First-principles data

1. Fe2MgO3 (Immm): GGA-PBEsol cell length a 2.958 Å, lattice parameter b 4.168 Å, unit-cell parameter c 9.200 Å, crystallographic density Dx 5.388 g/cc, average distance from each atom to its closest neighbor 2.078 Å, mean interatomic distance between magnesium and its 6 nearest neighbouring atoms 2.073 Å
2. Al2GaInP4 (I-4): GGA-PBEsol (remark: without LO-TO splitting) highest-frequency Γ mode without LO–TO splitting 444 1/cm
3. Cd2SSe2TeZn2 (Amm2): r²SCAN calculated band gap 0.8 eV
4. CuLaS2 (P3m1), under 3 GPa: r²SCAN volume 22 A^3/atom; vs experimental value: CuLaS2 (P21/c) at ambient pressure: volume = 20.86 Å³/atom (diffraction)
5. CuNb2 (I4/mcm): r²SCAN+rVV10 volume 16 A^3/atom
6. Pd5In (P2/m): r²SCAN density of states N(E) averaged over approximately EF ± 0.4 eV 0.806 states/eV per atom
7. CdCl6Ta2 (C2/m): r²SCAN+D3(BJ) (remark: doubtful) density of states N(E) averaged over approximately EF ± 0.2 eV 0.248 states/eV per atom
8. BeMnO4Zn2 (I-42m), under uniaxial strain of -2.4% in the [110] direction: GGA-PBEsol volume 10 A^3/atom
9. half-Heusler AsCoTi (F-43m): PET-OMat-S+D3(BJ) (machine-learned potential) (remark: without LO-TO splitting) highest-frequency Γ mode without LO–TO splitting 296 1/cm
10. Al7As3Sb4 (R3m): LDA calculated min. direct gap 0.380 eV
11. AgAuBi2In2 (F222): MS0 density of states N(E) averaged over approximately EF ± 0.2 eV 0.356 states/eV per atom
12. K2TlTaSe4 (I-42m): GGA-PBEsol (remark: doubtful) orientationally averaged effective hole mass (harmonic average) 0.833 m_0
13. Ag2AsAuSe4 (I-4): GGA-PBEsol volume 25 A^3/atom
14. CdGeSe2 (P4/mmm): vdW-DF2 volume 26 A^3/atom
15. B2BaSe5Sr (P1): MACE-MPA-0 (machine-learned potential) G_VRH 7.77 GPa, polycrystalline Young's modulus (Hill) 20.34 GPa, ν (Hill average) 0.310, longitudinal sound speed in the polycrystalline material 2.704 km/s, transverse acoustic velocity vT in polycrystalline form 1.420 km/s, Debye temperature from elastic wave velocities 150.9 K
16. Li2MgSe4Sn (I-4): HSE formation energy per atom -1.1 eV atom⁻¹
17. Fe4GeSi3 (Im-3m): HSE formation energy per atom 0.2 eV atom⁻¹
18. HfSn2Te6 (R-3), at 2 GPa: r²SCAN+D3(BJ) (remark: without LO-TO splitting) highest-frequency Γ mode without LO–TO splitting 182 1/cm
19. Cd3S2Te2Zn (Pmm2): GGA-PBEsol orientationally averaged effective hole mass (harmonic average) 0.166 m_0, G_VRH 17.30 GPa, polycrystalline Young's modulus (Hill) 46.72 GPa, highest Γ-point phonon frequency of the simulation cell 276.5 1/cm, energy relative to the composition-weighted average of Cd3ZnS4 and Cd3ZnTe4 in their Pmm2 forms 39.26 meV per atom, ν (Hill average) 0.351
20. BaLiSScSe2 (Cmcm), under biaxial strain of -1% in the (100) plane: evGW0@r²SCAN calculated min. direct gap 3.104 eV
21. 2H-AgGaO2 (P63/mmc): GGA-PBEsol formation energy per atom -1.3 eV atom⁻¹
22. Cu2GaInSe2Te2 (C2), (001) plane strained biaxially by +3%, remaining dimensions unchanged: r²SCAN energy difference ΔE with respect to the unstrained lattice 18.06 meV per atom, average in-plane stress (tensile positive) 3.458 GPa
23. C5Si3Ta2 (P3m1): rSCAN density of states N(E) averaged over approximately EF ± 0.2 eV 0.281 states/eV per atom
24. RhAlCu4 (P4/mmm): r²SCAN volume 12 A^3/atom
25. AgPd5S (P4/mmm): HSE volume 15 A^3/atom
26. CsFH2Sr (P4/mmm), under biaxial strain of +2% in the (001) plane: GGA-PBEsol lowest optical phonon frequency at Γ (imaginary shown as negative) 12.87 1/cm, one-third of the trace of the high-frequency dielectric tensor 2.992, long-wavelength refractive index n∞ averaged over polarisation directions 1.730, double refraction (ne − no) -0.023
27. AgAl3 (Pmmm): GGA-PBEsol (remark: without LO-TO splitting) highest-frequency Γ mode without LO–TO splitting 297 1/cm
28. Cd4MgS5 (I-4m2): PET-OMAD-S (machine-learned potential) volume 24 A^3/atom
29. GeK2S3SeTh (Pm): r²SCAN ⟨dNN⟩ (Ge site, 6-fold coordination) 2.838 Å
30. LuO4Y (C2/m): GGA-PBEsol calculated band gap 3.8 eV
31. Cl6Cu2Pb (R3): rVV10 density of states N(E) averaged over approximately EF ± 0.2 eV 0.751 states/eV per atom, G_VRH 5.38 GPa, polycrystalline Young's modulus (Hill) 14.70 GPa, elastic constant C11 32.10 GPa, elastic constant C12 20.84 GPa, elastic constant C13 10.25 GPa
32. NSc2Ti (Immm): PET-OMAD-S (machine-learned potential) G_VRH 49.63 GPa, polycrystalline Young's modulus (Hill) 125.5 GPa, ν (Hill average) 0.264, longitudinal sound speed in the polycrystalline material 6.356 km/s, transverse acoustic velocity vT in polycrystalline form 3.598 km/s, Debye temperature from elastic wave velocities 468.5 K